Simulation summary

1. ZrTiO4 (I-4m2), (100) surface, 5.8 Å film: DFT (PBEsol) electron affinity (EA) 4.2 eV
2. (111) cubic K2S surface (Fm-3m), 12.9 Å film: PW91 electron affinity (EA) 1.2 eV
3. (110) InP surface, 6.3 Å film: revTPSS electron affinity (EA) 4.5 eV [measured: electron affinity 4.4 eV ((110) face, derived from the photoelectric threshold)]
4. (0001) hexagonal Na3Bi surface (P63/mmc), 14.4 Å film: DFT (PBEsol) electron affinity (EA) 2.8 eV
5. Ga4AlN5 (I-4), (100) surface, 10.6 Å film: DFT (PBEsol) electron affinity (EA) 5.7 eV
6. (111) antifluorite Mg2Ge surface, 14.7 Å film: rSCAN electron affinity (EA) 2.7 eV
7. (010) orthorhombic SnSiO4 surface (Cmmm), 12.9 Å film: DFT (PBEsol) electron affinity (EA) 5.8 eV
8. AlGa5Se6, 2D sheet: PBE+D3 (remark: doubtful) electron affinity (EA) 3.7 eV
9. InGa5Te5Se, 2D sheet: DFT (PBEsol) (remark: doubtful) electron affinity (EA) 4.0 eV
10. (100) orthorhombic TiPtSiGe surface (Pmn21), 3.6 Å film: r2SCAN meta-GGA electron affinity (EA) 4.1 eV
11. Al2GaPAs2 (Imm2), (100) surface, 7.9 Å film: DFT (PBEsol) electron affinity (EA) 4.3 eV
12. α-GaGeTe, 2D sheet, 1 layer: r2SCAN+D3(BJ) electron affinity (EA) 4.0 eV
13. rhombohedral BiSbTe3 (R3m), 2D sheet, 1 layer: PBEsol+D3(BJ) (remark: doubtful) electron affinity (EA) 4.2 eV
14. (11-20) trigonal Ge2SiC surface (P3m1), 7.0 Å film: DFT (PBEsol) electron affinity (EA) 4.3 eV
15. α-GeSe (Pnma), 2D sheet, 3 layers: DFT-LDA electron affinity (EA) 3.9 eV [measured: GeSe (Pnma): electron affinity 4.27 eV (ionisation energy less the band gap)]
16. (11-20) rhombohedral KNaI2 surface (R-3m), 9.4 Å film: HSEsol electron affinity (EA) 1.9 eV
17. (11-20) rhombohedral GaAl4P4As surface (R3m), 7.8 Å film: DFT (PBEsol) (remark: doubtful: the cell isn't fully relaxed) electron affinity (EA) 4.4 eV
18. PbSiC2 (P3m1), (11-20) surface, 5.1 Å film: HSE06 hybrid DFT electron affinity (EA) 4.2 eV
19. (11-20) B4 MgSe surface, 8.4 Å film: r2SCAN meta-GGA electron affinity (EA) 3.1 eV
20. (11-20) rhombohedral NaMoO2 surface (R-3m), 5.6 Å film: r2SCAN meta-GGA electron affinity (EA) 2.0 eV
21. (010) orthorhombic LiInF4 surface (Pbcn), 17.6 Å film: PBEsol+D3 electron affinity (EA) 6.2 eV
22. VReSe2S2, 2D sheet: DFT-LDA (remark: doubtful) electron affinity (EA) 4.4 eV
23. (11-20) trigonal CdZnSeTe surface (P3m1), 6.4 Å film: HSE06@PBE electron affinity (EA) 3.5 eV
24. (100) FeB-type TiSi surface (Pnma), 6.5 Å film: r2SCAN+rVV10 electron affinity (EA) 3.0 eV
25. InGaN2 (R3m), (11-20) surface, 5.0 Å film: DFT (PBEsol) electron affinity (EA) 4.6 eV
26. (010) monoclinic Cd5S3Se2 surface (Cm), 6.4 Å film: vdW-DF-cx electron affinity (EA) 4.0 eV
27. (0001) hexagonal KMo3S3 surface (P63/m), 8.8 Å film: HSE06 hybrid DFT electron affinity (EA) 4.1 eV
28. (010) orthorhombic SiGe surface (Pmm2), 5.9 Å film, hydrogen-capped: rVV10 electron affinity (EA) 3.3 eV
29. (10-10) trigonal Cd5MgS5Se surface (P31m), 12.4 Å film: HSE06@PBE electron affinity (EA) 4.1 eV
30. AlTaO4 (P2/c), (001) surface, 7.3 Å film: HSE06@PBE electron affinity (EA) 3.0 eV
31. orthorhombic InOBr (Pmmn), 2D sheet, 2 layers: HSE06@PBE electron affinity (EA) 4.7 eV
32. rhombohedral PbBr2 (R-3m), 2D sheet, 3 layers: HSE06@PBE electron affinity (EA) 4.0 eV